Simulation summary

CoNi₃Ge₂Si₂ (P4mm, tetragonal) by r2SCAN meta-GGA => mean density of states in a window of roughly ±0.2 eV centred on EF 0.194 states/eV per atom
Al2B4N5As (P-3m1) by PBE+D3(BJ) => mean density of states in a window of roughly ±0.4 eV centred on EF 0.238 states/eV per atom
BaFeCO2 (P4/mmm) by LAK => mean density of states in a window of roughly ±0.2 eV centred on EF 0.151 states/eV per atom, electron spin polarization in an energy window around EF 14.92 %, largest local spin magnetic moment μ_spin 3.261 μ_B
HfZrGe₂O₈ (I4̄, tetragonal) by DFT (PBE) => average volume per atom 10.7 Å3/atom
BaPbZr₂O₆ (I4̄2m, tetragonal) by HSE06@PBE => calculated band-gap energy 4.69 eV
ordered Na₀.₅Li₀.₅O (P3m1, trigonal) by SevenNet-l3i5 (machine-learned potential) => average volume per atom 11.0 Å3/atom
1T-SnSSe by r2SCAN meta-GGA => calculated band-gap energy 1.04 eV [observed: SnSSe (alloy, P-3m1): band gap = 1.59 eV (nanostructure, diffuse reflectance)]
Pb₂TiSnO₆ (P4/mmm, tetragonal), at 15 GPa by DFT-LDA => calculated band-gap energy 1.71 eV